Q: What does r²SCAN give for Zr2H3 in P42/mcm?
A: The shear modulus is 53 GPa and the Young's modulus is 141 GPa.

Task: estimate the r²SCAN+rVV10 result for CdZn3Se4 in I-42m.
Answer: shear modulus 25 GPa and Young's modulus 66 GPa

Task: estimate the r²SCAN result for MnFe5Ga4 in Pmmm.
Answer: shear modulus 40 GPa and Young's modulus 109 GPa

Task: estimate the r²SCAN result for Ca3AlAs3 in Pnma.
Answer: shear modulus 33 GPa and Young's modulus 81 GPa

Q: What does r²SCAN+rVV10 give for Cs2PdBi2 in Cmcm?
A: The shear modulus is 8 GPa and the Young's modulus is 21 GPa.

Q: What does r²SCAN+rVV10 give for BaEuN2 in C2/m?
A: The shear modulus is 28 GPa and the Young's modulus is 71 GPa.

Q: What does r²SCAN give for Ti4WIr3 in I4/mmm?
A: The shear modulus is 84 GPa and the Young's modulus is 226 GPa.

Task: estimate the r²SCAN result for Mg15AuHf8O32 in P1.
Answer: shear modulus 63 GPa and Young's modulus 163 GPa

Task: estimate the r²SCAN result for HoSc2Fe9 in R-3m.
Answer: shear modulus 65 GPa and Young's modulus 164 GPa

Task: estimate the GGA-PBEsol result for ZnGa2O4 spinel.
Answer: shear modulus 82 GPa and Young's modulus 215 GPa
Measurements on it find a Young's modulus of 227 GPa (polycrystal).

Q: What does r²SCAN+rVV10 give for Sn3SbTe6 in P21/m?
A: The shear modulus is 10 GPa and the Young's modulus is 27 GPa.

Q: What does r²SCAN+rVV10 give for Ag2GeTe3 in Imm2?
A: The shear modulus is 13 GPa and the Young's modulus is 35 GPa.

Task: estimate the r²SCAN result for CdZnGe2Sb4 in I-4.
Answer: shear modulus 27 GPa and Young's modulus 68 GPa

Task: estimate the r²SCAN result for SbSiTe3 in R-3.
Answer: shear modulus 10 GPa and Young's modulus 25 GPa

Q: What does r²SCAN+rVV10 give for Ge2Se3 in R-3m?
A: The shear modulus is 13 GPa and the Young's modulus is 35 GPa.
In experiments on Ge2Se3 (amorphous), the shear modulus is 8.86 GPa (glass, listed for glass transition range).

Q: What does r²SCAN+rVV10 give for Sc3SbTe2 in Cmcm?
A: The shear modulus is 42 GPa and the Young's modulus is 106 GPa.

Q: What does r²SCAN give for Li5Cu2Ni3O10 in P-1?
A: The shear modulus is 86 GPa and the Young's modulus is 214 GPa.

Q: What does r²SCAN give for Li4Ta3NbO12 in R3?
A: The shear modulus is 86 GPa and the Young's modulus is 211 GPa.

Task: estimate the r²SCAN result for Ca7Au3 in Pbca.
Answer: shear modulus 11 GPa and Young's modulus 29 GPa

Task: estimate the r²SCAN result for FePt5Ga2 in Cmmm.
Answer: shear modulus 79 GPa and Young's modulus 211 GPa

Q: What does r²SCAN give for W3Al2Si4 in C2?
A: The shear modulus is 155 GPa and the Young's modulus is 376 GPa.

Q: What does r²SCAN+rVV10 give for LiBi3S5 in C2/m?
A: The shear modulus is 23 GPa and the Young's modulus is 60 GPa.

Task: estimate the r²SCAN result for SrPtSi3 in I4mm.
Answer: shear modulus 58 GPa and Young's modulus 148 GPa

Q: What does r²SCAN give for Ba2MgMoO6 in Fm-3m?
A: The shear modulus is 82 GPa and the Young's modulus is 204 GPa.